First-principles data

compound & symmetry & case & functional & remark & result & measured \\
\hline
Nb2S & C2/m & - & OFR2 & - & electronic DOS in a window of about ±0.4 eV centered on the Fermi energy 0.578 states/eV per atom & - \\
Sc6Te2Se & C2/m & - & r2SCAN meta-GGA & - & electronic DOS in a window of about ±0.4 eV centered on the Fermi energy 0.786 states/eV per atom & - \\
La$_2$Ni$_3$AlGe$_4$ & C222, No. 21 & indium replacing germanium (site 1 of 3), 1 in 12 & HSE06 hybrid DFT & - & electronic DOS in a window of about ±0.4 eV centered on the Fermi energy 0.319 states/eV per atom & - \\
UPd₂Si₂ & Fmmm, orthorhombic & - & DFT-LDA & - & electronic DOS in a window of about ±0.4 eV centered on the Fermi energy 1.559 states/eV per atom; largest on-site spin moment 1.798 Bohr magnetons & UPd2Si2 (I4/mmm): ordered moment = 2.3 μB (for U) \\
Sr$_3$TiAl$_2$O$_9$ & P$\bar{3}$m1, No. 164 & indium replacing aluminum, 1 in 6 & SG4 & - & electronic DOS in a window of about ±0.4 eV centered on the Fermi energy 0.604 states/eV per atom & - \\
Y$_8$As$_3$PS$_4$ & R$\bar{3}$m, No. 166 & - & r2SCAN meta-GGA & - & electronic DOS in a window of about ±0.4 eV centered on the Fermi energy 0.313 states/eV per atom & - \\
Fe2Pd & Fd-3m & - & GGA-PBEsol & - & electronic DOS in a window of about ±0.4 eV centered on the Fermi energy 0.867 states/eV per atom; spin polarisation in the vicinity of the Fermi level -11.71 %; largest on-site spin moment 2.241 Bohr magnetons & - \\
Sr$_4$MgZn$_3$ & Pmm2, No. 25 & - & GGA-PBEsol & - & electronic DOS in a window of about ±0.4 eV centered on the Fermi energy 0.927 states/eV per atom & - \\
TaMo2N3 & P-31m & - & TM & - & electronic DOS in a window of about ±0.4 eV centered on the Fermi energy 0.421 states/eV per atom & - \\
Ca$_3$GaO & Pm$\bar{3}$m, No. 221 & germanium replacing gallium, 1 in 8 & r2SCAN+SOC & doubtful & electronic DOS in a window of about ±0.4 eV centered on the Fermi energy 0.485 states/eV per atom & - \\
NbW$_3$S$_5$Se$_3$ & P3m1, No. 156 & neutral tungsten vacancy (site 3 of 3), 36-atom cell & HSE06+D3(BJ) & - & electronic DOS in a window of about ±0.4 eV centered on the Fermi energy 0.264 states/eV per atom & - \\
RuIn$_2$ & P4/mmm, No. 123 & neutral indium interstitial, 24-atom cell & GGA-PBEsol & - & electronic DOS in a window of about ±0.4 eV centered on the Fermi energy 0.544 states/eV per atom & - \\